DFT results

PET-OMat-S (machine-learned potential) predicts that triclinic BeZnSi2Sb3P (#1) has a transverse elastic wave velocity in the polycrystal of 2.902 km s⁻¹ and a θD from the mean sound velocity of 331.5 K.
PET-OMat-S (machine-learned potential) predicts that orthorhombic Cs3Au2Br (#71) (at 2 GPa) (remark: without LO-TO splitting) has an ω_max(Γ) of 95 cm^-1.
HSE06 hybrid DFT predicts that rhombohedral GaB3N3P (#160) has a theoretical electronic band gap of 0.83 eV.
HSE06+D3(BJ) predicts that monoclinic Re3S5Te (#8) has a heat of formation of -0.39 eV atom⁻¹.
PET-OMat-S (machine-learned potential) predicts that orthorhombic Ti5Ru (#65) has a volume of 16.4 A^3/atom.
In experiments on AlN (F-43m), the smallest direct gap is 5.93 eV (film, spectroscopic ellipsometry). DSH gives 3C-aluminum nitride a theoretical minimum vertical band gap of 6.232 eV.
DFT (PBEsol) predicts that Cs2NaIrCl6 (P-3m1) has a θD from the mean sound velocity of 134.4 K.
PET-OMat-S+D3(BJ) (machine-learned potential) predicts that hexagonal magnesium sulfide (MgS) (#186) has a mean κ_lat (T = 300 K) of 19.02 W m-1 K-1, a κL (⊥ c, 300 K) of 20.36 W m-1 K-1, a lattice contribution to the c-axis thermal conductivity at 300 K of 16.34 W m-1 K-1 and a mean κ_lat of the monoisotopic crystal at T = 300 K of 19.77 W m-1 K-1.
PBEsol+DMFT predicts that tetragonal Cu2Co2PtNi (#123) has a maximum long-time d-shell magnetic moment in the paramagnetic phase of 1.483 Bohr magnetons, a largest equal-time local magnetic moment of any d shell of 1.825 Bohr magnetons and a quasiparticle mass enhancement of 4.690.
r2SCAN meta-GGA gives NaAlHf2O6 (R3) (remark: doubtful) a directional harmonic mean hole mass ⟨1/mh*⟩⁻¹ of 3.282 m_0.
rVV10 gives monoclinic ordered Hf0.5Ti0.5Se3 (#6) a density of states within about 0.2 eV of the Fermi energy of 0.217 states/eV per atom.
r2SCAN meta-GGA gives Ti2Mo2C3 (C2/m) (remark: without LO-TO splitting) an ω_max(Γ) of 725 cm^-1.
DFT (PBEsol) gives ScAlN2 (I41/amd) (at 12 GPa) a volume of 9.4 A^3/atom.
PET-MAD-S 1.6 (machine-learned potential) predicts that tetragonal ZrNbZn (#107) has a lowest Γ-point phonon frequency excluding acoustic modes (imaginary reported as negative) of 125.3 cm^-1.
HISS gives cubic HfCo3B (#221) a bulk elastic modulus of 263 GPa.
r2SCAN meta-GGA predicts that MoRh (P-6m2) has a D_calc of 11.37 g/cm3, a mean nearest-neighbour distance of 2.724 Å, a unit-cell edge length a of 2.754 Å, a unit-cell parameter c of 4.423 Å and an average distance from the Rh site to its 12 nearest neighbors of 2.739 Å.